Computed values

| Crystal | Symmetry | observed | Method | Shear modulus [GPa] | Young's modulus [GPa] |
|---|---|---|---|---|---|
| CdGa₂GeN₄ | Pmn2₁, #31 | - | r2SCAN+rVV10 | 92 | 236 |
| KBa2SrTi2Ta2O12 | R-3m | - | r²SCAN | 113 | 281 |
| InAlSe₃ | R3m, #160 | - | r2SCAN+rVV10 | 19 | 49 |
| Sc₃O₄F | Cmcm, #63 | - | r²SCAN | 55 | 145 |
| Na₂SrN₆ | Immm, #71 | - | r²SCAN | 18 | 47 |
| Mg₄GeTe₅ | R3̄m, #166 | - | r2SCAN+rVV10 | 29 | 74 |
| thortveitite (Sc₂Si₂O₇) | - | Young's modulus = 229 GPa (beta (type C), ceramic, 300 K, nanoindentation) | r2SCAN+rVV10 | 78 | 205 |
| Cs₂CdSiO₄ | C222₁, #20 | - | r2SCAN+rVV10 | 26 | 68 |
| α-GeSe | Pnma, #62 | - | r2SCAN+rVV10 | 29 | 69 |
| Gd8W7Mo5O48 | P1 | - | r²SCAN | 15 | 38 |
| Pd₃As₂Se₈ | P3̄m1, #164 | - | r2SCAN+rVV10 | 10 | 26 |
| TlYTe₄ | I4/mcm, #140 | - | r²SCAN | 17 | 44 |